orthorhombic TiZr2NbSi4 (space group No. 25) by DFT (PBEsol) → volume 16 Å³/atom
monoclinic CdMnTe2 (space group No. 8) by MACE-MPA-0 (machine-learned potential) → volume 35 Å³/atom
tetragonal LaScAl2O6 (space group No. 123) by SevenNet-l3i5 (machine-learned potential) → volume 10 Å³/atom
trigonal titanium(IV) oxide (space group No. 154), -0.8% isotropic strain within the (0001) plane by LAK → volume 20 Å³/atom [experimental value: unstrained TiO2 (P42/mnm): volume = 10.39 Å³/atom (diffraction)]
wurtzite indium monoarsenide (space group No. 186) by PW91 → volume 30 Å³/atom [experimental value: InAs (F-43m): volume = 27.79 Å³/atom (diffraction)]
trigonal ordered Mg0.25Zn0.75O (space group No. 156), -1.2% isotropic strain within the (11-20) plane by rigid-ion Morse (force field) → volume 12 Å³/atom
tetragonal Pb3SnTe4 (space group No. 123) by GFN1-xTB (tight binding) → volume 29 Å³/atom
MoCrC2 (space group P63/mmc), -3% biaxial strain in the (0001) plane by DFT (PBEsol) → volume 9 Å³/atom
L21 Rh2NiSn by PET-OMat-S (machine-learned potential) → volume 15 Å³/atom [experimental value: volume = 14.44 Å³/atom (diffraction)]
GaAlAsSb (space group R3m), +1% uniaxial strain along [0001] by DFT (PBE) → volume 27 Å³/atom
orthorhombic Dy3EuPd4Ge4 (space group No. 59) by PBE+U → volume 20 Å³/atom
monoclinic ordered Ge1.5Si1.5N4 (space group No. 6) by PET-MAD-S 1.6 (machine-learned potential) → volume 11 Å³/atom
tetragonal InGa2N3 (space group No. 119) by GFN1-xTB (tight binding) → volume 14 Å³/atom
rhombohedral InGa2Al2P5 (space group No. 160), +1.5% isotropic strain within the (11-20) plane by DFT (PBE) → volume 23 Å³/atom
tetragonal Mg2GaVP4 (space group No. 82) by PET-OMAD-S (machine-learned potential) → volume 22 Å³/atom
La2ScGaO6 (space group Fm-3m) by DFT (PBE) → volume 13 Å³/atom
CuSn2SbCl8 (space group P4mm) by rev-vdW-DF2 → volume 27 Å³/atom
L10 CoNi, 10 GPa by SevenNet-0 (machine-learned potential) → volume 10 Å³/atom
monoclinic Zr3Nb2O10 (space group No. 12) by DFT (PBEsol) → volume 11 Å³/atom
tetragonal lead zirconate titanate 50/50 (space group No. 123), 2.5 GPa by PET-OMat-S (machine-learned potential) → volume 13 Å³/atom
B2 MgAu (space group Pm-3m) by DFT (PBE) → volume 18 Å³/atom [experimental value: volume = 17.31 Å³/atom (diffraction)]
cubic BST 50/50 (space group No. 225) by rigid-ion Morse (force field) → volume 12 Å³/atom
rhombohedral NbReS2Se2 (space group No. 160) by PBE+D3(BJ) → volume 19 Å³/atom
trigonal ordered In0.25Ga0.75Se (space group No. 156), +2.4% [11-20] uniaxial strain by revPBE+D3(BJ) → volume 26 Å³/atom
Li2PdIn (space group F-43m), at 5 GPa by r²SCAN+SOC → volume 15 Å³/atom
orthorhombic Re3B (space group No. 63) by DFT (PBE) → volume 12 Å³/atom [experimental value: volume = 12.21 Å³/atom (diffraction)]
tetragonal silicon(IV) fluoride (space group No. 139), 2 GPa by PET-MAD-S 1.6+D3(BJ) (machine-learned potential) → volume 10 Å³/atom [experimental value: SiF4 (I-43m) at ambient pressure: volume = 15.83 Å³/atom (diffraction)]
rhodochrosite (manganous carbonate) (space group No. 167), -3% isotropic strain within the (0001) plane by DFT (PBE) → volume 10 Å³/atom [experimental value: unstrained MnCO3 (R-3c): volume = 10.29 Å³/atom (295 K, diffraction)]
cubic potassium chlorostannate (space group No. 225), +2.4% [110] uniaxial strain by PET-MAD-S 1.6 (machine-learned potential) → volume 28 Å³/atom [experimental value: unstrained K2SnCl6 (Fm-3m): volume = 27.64 Å³/atom (diffraction)]
orthorhombic ordered AlP0.5As0.5 (space group No. 46) by GFN1-xTB (tight binding) → volume 21 Å³/atom
CaF2-type nickel disilicide, +3% isotropic strain within the (001) plane by AM05 → volume 13 Å³/atom [experimental value: unstrained NiSi2 (Fm-3m): volume = 13.17 Å³/atom (diffraction)]
orthorhombic ordered Mg0.5Cd0.5F2 (space group No. 65), -1.5% isotropic strain within the (010) plane by DFT (PBEsol) → volume 13 Å³/atom